Calculated properties

Compound & Space group & Case & Theory & Remark & Result & measured \\
\hline
Co$_4$GaAl$_2$Sn & #47 & - & r2SCAN+rVV10 & - & average volume per atom 12 A^3/atom & - \\
CaIrGa$_3$ & #107 & - & r2SCAN meta-GGA & - & formation energy from the elements -0.6 eV per atom & - \\
CdZnSSe & #160 & under uniaxial strain of -3% in the [0001] direction & WC & - & calculated E$_g$ (direct) 0.608 eV & Cd0.5Zn0.5S0.5Se0.5 (wurtzite, P63mc): band gap 2.43 eV (film, 300 K, optical transmission) \\
Sr$_2$Sn$_4$Sb$_3$As & #8 & - & HSE06 hybrid DFT & - & formation energy from the elements -0.5 eV per atom & - \\
PdNiIn & #129 & - & r2SCAN meta-GGA & without LO-TO splitting & maximum zone-center phonon frequency (no LO-TO splitting) 222 cm⁻¹ & - \\
Sr$_2$Al$_3$Ge & #187 & - & revTPSS & doubtful: it includes the strain energy of another functional's geometry & formation energy from the elements -0.3 eV per atom & - \\
Ti$_2$NbNi & #65 & - & HSE06 hybrid DFT & - & calculated E$_g$ 0.0 eV & - \\
KAlBiH & P3m1 & - & SevenNet-l3i5 (machine-learned potential) & - & largest normal-mode wavenumber at the simulation cell's Brillouin-zone center 1238 cm⁻¹ & - \\
ZnTiF6 & C2/m & - & DFT-LDA & doubtful & m$_h$* (harmonic average over directions) 1.341 m0 & - \\
Au$_2$In & #63 & - & HSE12 & - & density of states within about 0.2 eV of the Fermi energy 0.238 states/eV per atom & - \\
BaCd$_2$AgSi & #107 & - & GGA-PBEsol & - & c$_{33}$ 94.07 GPa; c$_{44}$ 35.33 GPa; polarization-averaged intraband plasma energy 4.618 eV; in-plane Drude plasma frequency 4.276 eV; Drude plasma frequency for light polarized along c 5.235 eV; mean ρ$_0$ × λ over crystal directions 17.40 10⁻¹⁶ Ω m² & - \\
LiAlI$_4$ & #82 & - & r2SCAN meta-GGA & - & min. optical phonon freq. at Γ (imag. as negative) 31.12 cm⁻¹ & - \\